{"formula": "Mo", "sg": "Im-3m", "xc": "r2SCAN+rVV10", "electronic density of states near the Fermi level (within about 0.2 eV) [states/eV per atom]": 0.559, "avg. Fermi velocity vF [10⁵ m/s]": 8.422, "shear modulus (VRH average) [GPa]": 130.5, "Hill-averaged Young's modulus [GPa]": 338.9, "elastic modulus C11 [GPa]": 505.0, "elastic modulus C12 [GPa]": 167.2, "experiment": "shear modulus = 125 GPa (polycrystal, 293 K), Young's modulus = 324 GPa (bcc), C11 = 460 GPa (single crystal, 293 K, ultrasonic), C12 = 158 GPa (single crystal, 300 K)"}
{"formula": "ReMoO6", "sg": "P4/mmm, #123", "case": "+1% biaxial strain in the (001) plane", "xc": "PBE", "electronic density of states near the Fermi level (within about 0.2 eV) [states/eV per atom]": 0.163, "energy difference ΔE with respect to the unstrained lattice [meV atom⁻¹]": 5.213, "average in-plane normal stress (+ tensile, − compressive) [GPa]": 5.910}